Calculated properties

In the lab, unstrained SrSe (Fm-3m) shows a volume of 30.23 Å³/atom (diffraction). Within PET-OMAD-S (machine-learned potential), rock-salt SrSe (space group Fm-3m) (+0.75% uniaxial strain along [001]) is found to have a volume of 30 Å³ per atom. When unstrained CaMoO4 (I41/a) is measured, the band gap is 4.76 eV (single crystal, optical absorption edge). Within HSE06@PBE, calcium molybdate (CaMoO4) (space group I4_1/a) (on the lattice of SrMoO4) is found to have a theoretical smallest direct gap of 5.305 eV. Within SCAN, Sc4SeS3 (space group Pm-3m) (remark: doubtful: it includes the strain energy of another functional's geometry) is found to have a formation energy of -2.0 eV per atom. Measurements on unstrained CdTe (F-43m) find a volume of 34.01 Å³/atom (diffraction). Within PBEsol, zinc blende cadmium telluride (space group F-43m) (+1% biaxial strain in the (001) plane) is found to have a volume of 34 Å³ per atom.